r2SCAN predicts that CuZn6Be8InS16 in R3m has a cell volume per atom of 17.2 Å3/atom.
r2SCAN gives Ta2Ni3Pd3 in P21/m a magnetization M of 0.00 Bohr magnetons per atom.
HSE06 predicts that Li2MgNi3O8 in P4332 has a calculated bandgap of 3.09 eV.
HSE06 predicts that SnGeTeS in R3m has a calculated min. direct gap of 0.81 eV and a calculated electronic band gap Eg with SOC included of 0.49 eV.
band alignment (HSE06, as a correction to r2SCAN) predicts that the (-112) surface plane of Sc2HfO5 in P-1 (against: GaAs) has a barrier height for electron injection from GaAs (HSE06) of 2.14 eV, a HSE06 valence band offset (hole barrier) from GaAs of 2.22 eV and a limiting band-offset barrier for carriers from GaAs at the most stable face (HSE06) of 2.14 eV.
r2SCAN gives PaIr3 in Pm-3m a bulk modulus B of 275 GPa.
r2SCAN predicts that Mg6Cu16Si7-type Hf6Ni16Ge7 has an E_form of -0.59 eV per atom.
r2SCAN gives LT-zirconium molybdate a cell volume per atom of 18.1 Å3/atom. As measured, it has a volume of 17.87 Å³/atom (diffraction).
r2SCAN predicts that Mn2Fe2Rh5Hg3 in Pmm2 has a crystal density of 11.48 g/cm³, a decomposition energy ΔEd (compound minus competing phases) of 53 meV per atom, an E_coh of 3.91 eV per atom and a DOS(EF) of 0.46 per eV per atom.
r2SCAN predicts that the (11-1) surface plane of ErNi2B2 in C2/c (spin-paired calculation) has a surface energy γ of 1.90 J m-2.
r2SCAN predicts that the (001) surface plane of HfAu in P4/nmm has a surface energy γ of 1.49 J m-2.
r2SCAN predicts that Pd2Ta5N4 in P63/mmc has a cell volume per atom of 12.2 Å3/atom.
r2SCAN predicts that Ba3ScPt2Zn2O3 in P4/nmm has an E_surf for the lowest-energy termination of the most easily formed face of 0.19 J m-2 and a WF of the most easily formed facet in its most stable termination of 1.99 eV.
r2SCAN gives Nd2Sc13Hf15N30 in C2/m (remark: 4f moments left out) a magnetization M of 0.00 Bohr magnetons per atom.
r2SCAN predicts that CsZr28Se30 in P-6 has a calculated bandgap of 0.00 eV.
r2SCAN+rVV10 predicts that the (211) surface of Sr2Pt in Fm-3m has a work function Φ of 2.82 eV.
r2SCAN predicts that Li3Mg2Be2Al3S10 in P21 has a bulk modulus B of 57 GPa.
r2SCAN+rVV10 gives a neutral Br vacancy in Ba3AlTe4Br in I4/mcm (Br-rich) a formation enthalpy of 4.04 eV.
r2SCAN gives HgBeTe2 in I-42d a magnetization M of 0.00 Bohr magnetons per atom.
a hybrid's calculation of manganese's light (HSE06 ΔSCF on r2SCAN+U's structure, scaled to measurement) gives apatite calcium fluoride phosphate a Mn²⁺ emission energy of 2.31 eV.
r2SCAN gives Fe24PoS47 in Pm a crystal density of 5.14 g/cm³, a decomposition energy ΔEd (compound minus competing phases) of 37 meV per atom and an E_coh of 3.97 eV per atom.
r2SCAN predicts that TbMoSi in P4/nmm has a cell volume per atom of 19.5 Å3/atom.
r2SCAN+rVV10 gives CsZr12Ge12Sb8Te4 in I4/mmm an E_form of -0.78 eV per atom.
r2SCAN+rVV10 gives W7Mo4Tc2Pb in Cmcm a crystal density of 15.00 g/cm³, a decomposition energy ΔEd (compound minus competing phases) of 46 meV per atom, an E_coh of 7.04 eV per atom and a DOS(EF) of 0.50 per eV per atom.
r2SCAN predicts that the (10-10) surface plane of wurtzite aluminum antimonide has an ionization energy of 5.04 eV. Measurements on AlSb (phase not stated) find an ionisation energy of 5.22 eV (photothreshold).
r2SCAN+U, scaled to measurement gives zinc germanate in P4122 a Mn²⁺ luminescence energy from r2SCAN+U of 2.39 eV.
r2SCAN predicts that Fe2CoAs in F-43m has a modulus of rigidity of 76 GPa and an elastic modulus (E) of 201 GPa.
PBEsol predicts that Ga5Al3TiO14 in P1 has an E_form of -2.42 eV per atom.
r2SCAN predicts that the (101) surface plane of Ac2GaAlO6 in P4/mmm has a surface energy γ of 1.47 J m-2.
PBEsol predicts that SrCu2O2 in I41/amd (compare: mixture) has a GGA-PBEsol atomic volume of 14.29 Å3/atom and an energy of formation ΔEf (GGA-PBEsol) of -1.399 eV per atom.
r2SCAN predicts that ZrRhGe2 in Pbam has a cell volume per atom of 16.5 Å3/atom. Experiment gives it a volume of 16.56 Å³/atom (diffraction).
r2SCAN predicts that Z-phase CrTaN in P4/nmm has an E_form of -0.82 eV per atom.